DFT results

When Sc2Te2ClI (P3m1, trigonal) is calculated with PBE+D3(BJ), the harmonic average of the effective mass of holes over crystal directions is 0.606 mₑ, the shear modulus (VRH average) is 15.46 GPa, the isotropic Young's modulus in the Voigt–Reuss–Hill (VRH) scheme is 38.36 GPa, the c11 is 65.75 GPa and the c12 is 16.99 GPa.

When BaSrTi2O6 (I4mm) is calculated with PBE (remark: doubtful), the harmonic average of the effective mass of holes over crystal directions is 1.159 mₑ.

When K4NiFe2O6 (C2/m, monoclinic) is calculated with PBE+U, the largest atomic spin magnetic moment is 2.980 μ_B.

We ran LAK on Pt4GeV (P-6m2) (+2.4% biaxial strain in the (0001) plane) and found that its spin polarisation near the Fermi level is 42.18 % and its largest atomic spin magnetic moment is 1.669 μ_B.

When Ba2SnTiO6 (P4/mmm) is calculated with PBEsol0, the calculated lowest direct band-gap energy E_dir is 4.220 eV.

In the lab, SiC (P63mc) shows an electronic permittivity of 6.56 (4H, in the basal plane) and a refractive index of 2.6 (4H, 300 K, approximate, below the gap and above infrared absorption bands). In the lab, SiC (4-layer polytype, P63mc) shows a size of the birefringence of 0.0543 (doped, at 584 nm, interference fringes in a prism). When 4H-SiC (P63mc) is calculated with PBE, the lowest zone-center optical phonon frequency (negative if imaginary) is 190.9 cm-1, the mean electronic dielectric constant ε∞ is 7.125, the directionally averaged long-wavelength refractive index is 2.669 and the linear birefringence (e-ray index minus o-ray index) is 0.055.

As measured, Zr (P6/mmm) has a shear modulus of 45.1 GPa (ultrasonic interferometry at 6.9-10.9 GPa) and a Young's modulus of 118.3 GPa (ultrasonic velocities). We ran MEAM (force field) on ω-Zr and found that its shear modulus (VRH average) is 26.32 GPa, its isotropic Young's modulus in the Voigt–Reuss–Hill (VRH) scheme is 72.14 GPa, its c11 is 154.7 GPa, its c12 is 81.94 GPa, its c13 is 49.26 GPa and its c33 is 166.3 GPa.

We ran LDA on LiMgAuSn (F-43m, cubic) and found that its heat of formation is -0.48 eV atom⁻¹.